DFT results

orthorhombic MoNb in Cmm2, W_Nb (site 3 of 3), doped with 8.33% tungsten; r²SCAN; unit-cell edge length a 3.206 Å; b-axis lattice constant 4.561 Å; cell parameter along the c axis 13.64 Å; ⟨d⟩ from the doped site to its 8 NNs 2.772 Å; volumetric strain based on volume per atom -0.451 %
NbN, (10-10) thin film, ~8 Å thick, outermost Nb replaced by Ta; PW91; density of states within about 0.2 eV of the Fermi energy 0.474 states/eV per atom
2H-WSSe in P63mc, sheet, 1 layer; rSCAN (remark: doubtful); ionization potential (IP) 5.29 eV
ScBiSb2Te6 in Cm; PET-OMAD-S+D3(BJ) (machine-learned potential); minimum optical phonon frequency ω_min at the Γ point (imaginary modes negative) 39.50 cm-1
Ca6SiCO2 in Fm-3m; LDA; highest Gamma-point phonon wavenumber of the calculated cell 449.9 cm-1
hexagonal ZnHgSe2 (10-10) in P6_3mc, 3.6-Å-thick slab; r2SCAN+D3(BJ); E_vac − E_CBM 4.23 eV
rhombohedral CdZn3TeSe3 in R3m; optB88-vdW; directionally averaged hole effective mass (harmonic mean) 0.197 m0
Hf2Ti3N5 in R-3m, C substituting for N (next to 3 Hf and 3 Ti), 6.67% C; GGA-PBE; density of states within about 0.4 eV of the Fermi energy 0.372 states/eV per atom
tetragonal AgCa in P4/mmm; PW91 (remark: doubtful: the cell and its end members may not have kept one structure); enthalpy of mixing ΔH_mix with respect to pure Fm-3m calcium and Fm-3m silver -346.7 meV per atom
hexagonal Ga2TeSe in P6_3mc, free-standing 2D crystal, 3-layer stack; HSE06@PBE; calculated minimum direct band gap 1.311 eV [measured: GaTe0.5Se0.5 (alloy, monoclinic, C2/m): band gap 1.8 eV (nanostructure, photoluminescence)]
monoclinic TiSc2SiO7 (010) in Cm, 12.9-Å-thick slab; WC; E_vac − E_CBM 2.48 eV
rhombohedral Co4GeSi3 in R3; GGA-PBEsol; unit-cell edge length a 6.255 Å; cell parameter along the c axis 7.712 Å